Computed values

Compound	Symmetry	Theory	Remark	Result	lab value
rhombohedral double perovskite Sr2CrOsO6	-	r²SCAN+U	-	largest atomic moment 2.28 μB; magnetisation 0.00 T; lead of parallel spins over the best other order -230 meV per magnetic atom	ordered moment 2.03 μB (for Cr, 2 K, neutron powder diffraction), saturation moment per atom 0.022 μB (polycrystal, 4.5 K, vibrating-sample magnetometry up to 35 T)
CrSnF7	P2/c	r²SCAN+U+rVV10	-	largest atomic moment 2.38 μB; magnetisation 0.00 T; lead of parallel spins over the best other order -3.2 meV per magnetic atom	-
Ba2YO4	I4/mmm	r2SCAN	-	largest atomic moment 0.34 μB; magnetisation 0.09 T; size of the spin polarisation at Fermi level 30 %; lead of parallel spins over the best other order 6 meV per magnetic atom	-
cobalt trifluoride	C2/c	r²SCAN+U	-	largest atomic moment 3.12 μB; magnetisation 0.00 T; lead of parallel spins over the best other order -108 meV per magnetic atom	CoF3 (R-3c): ordered moment 4.4 μB (for Co, 4.2 K)
CrTeAt	I4_1md	r²SCAN+rVV10	-	largest atomic moment 3.24 μB; magnetisation 0.38 T; lead of parallel spins over the best other order 20 meV per magnetic atom	-
MoSbO4	P-42_1m	r²SCAN+U	-	largest atomic moment 1.70 μB; magnetisation 0.00 T; lead of parallel spins over the best other order -47 meV per magnetic atom	-
MnBr2	R-3	r²SCAN+U+rVV10	the magnetic order is undecided	largest atomic moment 4.54 μB; magnetisation 0.24 T; lead of parallel spins over the best other order -12 meV per magnetic atom	MnBr2 (trigonal, P-3m1): ordered moment 5 μB (for Mn, 1.35 K)
Nb3As4	Pnma	r²SCAN+rVV10	-	largest atomic moment 0.34 μB; magnetisation 0.10 T; size of the spin polarisation at Fermi level 43 %; lead of parallel spins over the best other order 4 meV per magnetic atom	-
brownmillerite Sr2Co2O5	Pnma	r²SCAN+U	-	largest atomic moment 2.83 μB; magnetisation 0.00 T; lead of parallel spins over the best other order -170 meV per magnetic atom	SrCoO2.5 (Ima2): ordered moment 3.12 μB (for Co, give or take 0.13, the larger of two, on the octahedral site, at 10 K, by neutron diffraction, on a powder)
Sr2MoOS3	Pc	r2SCAN	-	largest atomic moment 1.31 μB; magnetisation 0.00 T; lead of parallel spins over the best other order -66 meV per magnetic atom	-
Ca3CTe	P-1	r2SCAN	-	largest atomic moment 0.05 μB; magnetisation 0.00 T; size of the spin polarisation at Fermi level 0.00 %	-
ZrFe2Co2Si2	Pnnm	r2SCAN	-	largest atomic moment 2.64 μB; magnetisation 0.99 T; size of the spin polarisation at Fermi level 15 %; lead of parallel spins over the best other order 83 meV per magnetic atom	-
CuCrO4	Cmcm	r²SCAN+U	-	largest atomic moment 0.68 μB; magnetisation 0.00 T; lead of parallel spins over the best other order -6 meV per magnetic atom	-
VRu3Si2	P-3m1	r2SCAN	the magnetic order is undecided	largest atomic moment 0.96 μB; magnetisation 0.15 T; size of the spin polarisation at Fermi level 100 %; lead of parallel spins over the best other order 0.0 meV per magnetic atom	-
MnGe	P4/mmm	r2SCAN	-	largest atomic moment 3.80 μB; magnetisation 0.00 T; size of the spin polarisation at Fermi level 0.00 %; lead of parallel spins over the best other order -146.7 meV per magnetic atom	MnGe (B20, P213): ordered moment 1.81 μB (for Mn, neutron powder diffraction); MnGe (cubic B20 (FeSi type), P213): saturation moment per atom 1 μB (ceramic, high-field magnetisation)
Cu5O4F	P-1	r2SCAN	-	largest atomic moment 0.64 μB; magnetisation 0.00 T; lead of parallel spins over the best other order -31 meV per magnetic atom	-
CuV2Se4	Fd-3m	r2SCAN	-	largest atomic moment 1.73 μB; magnetisation 0.26 T; size of the spin polarisation at Fermi level 80 %; lead of parallel spins over the best other order 23 meV per magnetic atom	-
CoPdGe	Cmcm	PBEsol	-	largest atomic moment 1.05 μB; magnetisation 0.00 T; size of the spin polarisation at Fermi level 0.00 %; lead of parallel spins over the best other order -17 meV per magnetic atom	-
FeSnAs	P2_13	r²SCAN+rVV10	-	largest atomic moment 2.79 μB; magnetisation 0.00 T; size of the spin polarisation at Fermi level 0.00 %; lead of parallel spins over the best other order -86 meV per magnetic atom	-
MnNi4Al6	Immm	r2SCAN	-	largest atomic moment 2.59 μB; magnetisation 0.00 T; size of the spin polarisation at Fermi level 0.00 %; lead of parallel spins over the best other order -61 meV per magnetic atom	-
Au2RuMoO6	P21/m	r2SCAN	-	largest atomic moment 0.98 μB; magnetisation 0.00 T; lead of parallel spins over the best other order -51 meV per magnetic atom	-
MnFeF5	Immm	r²SCAN+U	-	largest atomic moment 4.12 μB; magnetisation 0.00 T; lead of parallel spins over the best other order -91 meV per magnetic atom	-
Al2RuO5	Pnnm	r2SCAN	the magnetic order is undecided	largest atomic moment 0.57 μB; magnetisation 0.13 T; lead of parallel spins over the best other order -3 meV per magnetic atom	-
IrTa2O7	Pnma	r²SCAN+rVV10	-	largest atomic moment 0.24 μB; magnetisation 0.00 T; size of the spin polarisation at Fermi level 0.00 %; lead of parallel spins over the best other order -10 meV per magnetic atom	-
Li3Mn2Ga2Te7	C2	r2SCAN	-	largest atomic moment 4.27 μB; magnetisation 0.25 T; size of the spin polarisation at Fermi level 100 %; lead of parallel spins over the best other order 30 meV per magnetic atom	-
HfFeZn2	P3m1	r2SCAN	the magnetic order is undecided	largest atomic moment 2.51 μB; magnetisation 0.28 T; size of the spin polarisation at Fermi level 13 %; lead of parallel spins over the best other order 0.0 meV per magnetic atom	-
Bi2RuO6	Cm	r²SCAN+rVV10	-	largest atomic moment 0.70 μB; magnetisation 0.00 T; lead of parallel spins over the best other order -105.2 meV per magnetic atom	-
Ca3Co2O5	P-3m1	r²SCAN+U	the magnetic order is undecided	largest atomic moment 2.64 μB; magnetisation 0.00 T; lead of parallel spins over the best other order 0.0 meV per magnetic atom	-
Fe2Pt	I4/mmm	r2SCAN	-	largest atomic moment 3.06 μB; magnetisation 1.89 T; size of the spin polarisation at Fermi level 73 %; lead of parallel spins over the best other order 14 meV per magnetic atom	-
MgOs2O6	P321	HSE06	-	largest atomic moment 1.22 μB; magnetisation 0.00 T; lead of parallel spins over the best other order -383 meV per magnetic atom	-
Fe6ZnAlC2	R-3m	r2SCAN	-	largest atomic moment 2.33 μB; magnetisation 0.02 T; size of the spin polarisation at Fermi level 6 %; lead of parallel spins over the best other order -80 meV per magnetic atom	-
VNiSi2	Pbam	r2SCAN	the magnetic order is undecided	largest atomic moment 0.70 μB; magnetisation 0.00 T; size of the spin polarisation at Fermi level 0.00 %; lead of parallel spins over the best other order -2 meV per magnetic atom	-